crystal	symmetry	method	mean atomic volume [A^3/atom]	measured
Na2BaHgSb2	P3m1	r2SCAN	30.0	-
K₂(ClF₄)(HF₂)	C2/m, monoclinic	HSE06	17.5	-
MgSi(PO4)2	C2/m	r2SCAN	10.0	-
ilmenite-type MgSnO3	R-3	r2SCAN	11.3	-
LaCo₆Ni₆B₆	R3̄m, rhombohedral	r2SCAN	10.0	-
BeCO₃·H₂O	P1, triclinic	r2SCAN+rVV10	8.5	-
SrHI	P4/nmm, tetragonal	r2SCAN	27.4	volume 26.91 Å³/atom (diffraction)
Li₆TlSi	P4/mmm, tetragonal	r2SCAN	16.4	-
Lu7Y2Cu6	I4/mmm	r2SCAN	21.5	-
NaBi(IO₃)₄	P2₁2₁2, orthorhombic	r2SCAN+rVV10	14.6	NaBi(IO3)4 (Cc): volume 15.65 Å³/atom (273 K, diffraction)
TlHf₂N₃	R3̄m, rhombohedral	r2SCAN+rVV10	14.7	-
Cs₂Na₂BaSb₂	R3̄m, rhombohedral	r2SCAN+rVV10	39.3	-
BiHgO2I	P4mm	rev-vdW-DF2	23.7	-
Ba₂ZrGe₂O₈	P4bm, tetragonal	r2SCAN	16.5	-
LiV₄N₅	C2/m, monoclinic	PBEsol	8.3	-
HgF₂·H₂O	Cm, monoclinic	r2SCAN+rVV10	11.2	-
CaRhAsF	P4/nmm	r2SCAN	16.5	-
NaSrBO₃	Pnma, orthorhombic	HSE06	12.2	-
Th3P4-type Pa₃As₄	-	r2SCAN	22.7	-
Pb₂Si₂PoO₈	R3̄m, rhombohedral	r2SCAN+rVV10	13.3	-
SrTiO₃	R3̄c, rhombohedral	HSE06	11.8	SrTiO3 (Pm-3m): volume 11.85 Å³/atom (diffraction)
SbI₃	C2/m, monoclinic	r2SCAN+rVV10	41.9	SbI3 (R-3): volume 42.20 Å³/atom (diffraction)
RhIrAl₂	P4/mmm, tetragonal	r2SCAN	13.3	-
Na2NiP2	Cmcm	r2SCAN+rVV10	18.9	-